Simulation summary

Formula	Space group	Theory	Result	experiment
alpha-SnSe	Pnma, #62	BEEF-vdW	volume per atom 30.0 Å^3/atom	SnSe (Fm-3m): volume 27.27 Å³/atom (diffraction)
skutterudite CoAs₃	-	r2SCAN+rVV10	a-axis length 8.175 Å	a = 8.206 Å (skutterudite, 298 K)